First-principles data

β-brass (CuZn) [Pm-3m] by DFT (PBE) → cell volume per atom 12.9 Å^3/atom; vs experiment: volume = 12.77 Å³/atom (diffraction)
NbTe4W [Pmn2_1], +1.2% (100) biaxial strain by PBE+D3(BJ) (remark: doubtful) → E_strained − E_unstrained 2.677 meV/atom